DFT results

[WC] rhombohedral KO3Br(11-20) slab [R3m], 14.8 Å film: electron affinity χ = 2.59 eV
[HSE06@PBE] AlN(11-20) slab, 6.3 Å film: electron affinity χ = 2.74 eV; vs experimental value: AlN (P63mc): electron affinity 1.9 eV
[r2SCAN] monoclinic In2Al2N3P(010) slab [Cm], 3.5 Å film: electron affinity χ = 3.53 eV
[HSE06] rhombohedral CrF3(10-10) slab [R-3c], 7.1 Å film: electron affinity χ = 5.21 eV
[r2SCAN] AuPS4 [I-4], (100) surface, 13.1 Å film: electron affinity χ = 5.36 eV
[PBE] 2H-GaSb(11-20) slab, 6.6 Å film: electron affinity χ = 4.36 eV; vs experimental value: GaSb (cubic, F-43m): electron affinity 4.06 eV (300 K)
[PBEsol] In4Se3S, sheet (remark: doubtful): electron affinity χ = 4.49 eV
[LDA] rhombohedral TlSbPBr(11-20) slab [R3m], 7.9 Å film: electron affinity χ = 3.43 eV
[PBE+D3(BJ)] orthorhombic Ga2BAsSb2(100) slab [Imm2], 7.9 Å film: electron affinity χ = 4.31 eV
[LDA] GeTe, atomically thin sheet: electron affinity χ = 3.65 eV
[PBE] rhombohedral ordered ZnS0.5Se0.5(11-20) slab [R3m], 3.9 Å film: electron affinity χ = 2.94 eV
[PBE] AlBN2, slab cut parallel to the (11-20) plane, about 8 Å thick ({110} on the underlying cubic axes), with Sb for the outermost Al: electron affinity χ = 2.56 eV
[r²SCAN+rVV10] rhombohedral Hf3Se5Te [R3], atomically thin sheet, 2 layers (remark: doubtful): electron affinity χ = 4.97 eV
[HSE03] trigonal PtS2 [P-3m1], atomically thin sheet, 1 layer: electron affinity χ = 4.43 eV
[PBE] monoclinic NiPtO4 [P2/m], atomically thin sheet, 1 layer: electron affinity χ = 6.80 eV
[PBE] stishovite (SiO2), (110) slab, 15.0 Å film: electron affinity χ = 4.08 eV; vs experimental value: SiO2 (phase not stated): electron affinity 0.9 eV
[PBEsol] GaN(10-10) slab, 11.0 Å film: electron affinity χ = 4.11 eV; vs experimental value: electron affinity 4.06 eV ((10-10) face, scanning tunnelling spectroscopy in vacuum)
[LAK] TiGe2O6 [C2], (001) surface, 17.3 Å film: electron affinity χ = 4.45 eV
[PBE+D3(BJ)] 1T-HfS2 [P-3m1], sheet, 5 layers: electron affinity χ = 5.24 eV
[PBEsol] CaCdF4 [C2/m], (100) surface, 6.2 Å film: electron affinity χ = 3.65 eV
[LDA] CuPt-ordered GaP0.5As0.5(11-20) slab, 5.9 Å film: electron affinity χ = 5.17 eV
[PBE0@PBE] InGaAl2N4 [I-4], (100) surface, 9.0 Å film: electron affinity χ = 3.75 eV
[PBE] hexagonal La2O3(0001) slab [P-3m1], 18.1 Å film: electron affinity χ = 1.59 eV; vs experimental value: La2O3 (P-3m1): electron affinity 1.9 eV
[HSE06] monoclinic ordered W0.75Mo0.25S1.5Se0.5 [Cm], atomically thin sheet, 2 layers (remark: doubtful): electron affinity χ = 4.24 eV
[r2SCAN] MgZn3O4 [Cm], (010) surface, 6.5 Å film: electron affinity χ = 3.80 eV
[r2SCAN] tetradymite Bi2Te2S, atomically thin sheet, 2 layers: electron affinity χ = 4.51 eV
[PBE0@PBE] rhombohedral CdCl2 [R-3m], atomically thin sheet, 1 layer: electron affinity χ = 3.31 eV
[PBE] Cd2SnO4 [Pbam], (010) surface, 5.1 Å film: electron affinity χ = 4.73 eV
[HSE06] LiP5 [Pna21], (100) surface, 15.8 Å film (remark: doubtful: the cells may differ in a second way, such as a distortion that only some of them made, so their differences needn't come from the stated change): electron affinity χ = 3.49 eV
[PBE] rock-salt MgSe(001) slab, 8.2 Å film: electron affinity χ = 3.71 eV
[PBE0@PBE] ordered Sb2Se2.5S0.5, atomically thin sheet: electron affinity χ = 4.50 eV
[PBE] rhombohedral AgCrS2(11-20) slab [R3m], 7.1 Å film: electron affinity χ = 4.87 eV